r2SCAN run on Ta2TiSe4 (space group #12) finished: magnetization M = 0.19 Bohr magnetons per atom
vdW-DF3-opt2 run on (101) Au2RhSc3 surface (space group #123), thickness t = 9.4 Å finished: calculated energy gap = 0.00 eV
HISS run on (010) Al2CoSi2 surface (space group #12), thickness t = 7.3 Å finished: calculated energy gap = 0.00 eV
MS-B86bl run on GaV2B (space group #160) finished: calculated energy gap = 0.00 eV
r2SCAN run on SnGaMg14 (space group #38), neutral Ga antisite on the Mg site (GaMg) (site 2 of 7), 32 atoms per supercell finished: electronic DOS in a window of about ±0.4 eV centered on the Fermi energy = 0.369 states/eV per atom
PBEsol run on VNi2PO7 (space group #8), neutral vanadium antisite on the Ni site, 33 atoms per supercell finished: total spin moment m_s of the cell = 9 μB, largest single-site spin moment (m_max) = 1.499 μB
PBEsol run on Ni4CoHf (space group #216), neutral vacancy on the Ni sublattice (VNi), 24 atoms per supercell finished: mean outward displacement of first-shell atoms from the defect site = -0.072 angstrom, displacement d_max of the most displaced host atom = 0.087 angstrom
PBEsol run on ScGa2N3 (space group Cmc21), (010) surface, 8.6 Å film finished: valence band maximum below the vacuum level = 5.44 eV
r2SCAN run on Ta5VCN5 (space group P3m1) finished: lattice parameter a = 2.930 angstrom, cell length c = 17.01 angstrom
r2SCAN run on CdHgMg2SSe3 (space group Cm) finished: conduction-band effective mass = 0.14 mₑ
LDA run on Sc2RuIr (space group Fm-3m) finished: electronic DOS in a window of about ±0.2 eV centered on the Fermi energy = 0.465 states/eV per atom, average v_F = 7.222 10⁵ m/s
HSE06 run on Zn2MnNbO6 (space group P1) finished: lattice parameter a = 5.051 angstrom, b-axis lattice constant = 5.183 angstrom, cell length c = 5.388 angstrom, density ρ = 5.803 g/cm3, mean nearest-neighbour distance = 1.918 angstrom, average distance from Zn to its 3 nearest neighbors = 1.990 angstrom
PBEsol run on chalcopyrite SnCdP2, Rh on the Cd site (RhCd), 1 out of 8 finished: calculated occupied-unoccupied gap = 0.000 eV
BEEF-vdW run on Ga2CuTi6 (space group #189) finished: electronic DOS in a window of about ±0.4 eV centered on the Fermi energy = 1.203 states/eV per atom
PBEsol run on Pb2Cd2S3Te (space group Cm) (remark: without LO-TO splitting) finished: highest phonon wavenumber at q = 0 (without LO–TO splitting) = 228 1/cm
r2SCAN+SOC run on (101) Cu2LaP2 surface (space group #139), thickness t = 11.0 Å finished: surface energy = 1.05 J/m2
HSE12s run on (010) Ga2IrLa5 surface (space group #55), thickness t = 18.1 Å (remark: doubtful: it includes the strain energy of another functional's geometry) finished: surface energy = 0.83 J/m2
LDA run on NiSe (space group #164), neutral vacancy on the Se sublattice (VSe), 36 atoms per supercell finished: electronic DOS in a window of about ±0.4 eV centered on the Fermi energy = 0.851 states/eV per atom
PBEsol run on (100) ordered In0.5Ga0.5S0.5Se0.5 surface (space group #31), thickness t = 11.7 Å finished: surface energy = 0.53 J/m2
WC run on MgO8Cl2 (space group #14), S on the O site (SO) (site 4 of 4), 1 out of 32 (remark: doubtful: it includes the strain energy of another functional's geometry) finished: substitution energy = 2.54 eV
PET-OMat-S (machine-learned potential) run on Fe5SbAs3 (space group #44) finished: bulk elastic modulus = 93 GPa
GW (G0W0@HSE06) run on orthorhombic perovskite HfSrO3 (space group #62), Ti on the Sr site (TiSr), 1 out of 8 (remark: doubtful) finished: calculated largest gap near E_F = 3.018 eV [experiment: HfSrO3 (Pnma): band gap = 6.1 eV (film, spectroscopic ellipsometry)]
HSE06 run on Ru2Ni2Cu (space group I4/mmm) finished: calculated energy gap = 0.00 eV
r2SCAN run on (110) MnCrVGe surface (space group #216), thickness t = 4.1 Å (remark: doubtful) finished: mean nearest-neighbour distance = 2.518 angstrom, slab thickness between the outermost nuclei = 2.704 angstrom, shortest interatomic distance d_min = 2.512 angstrom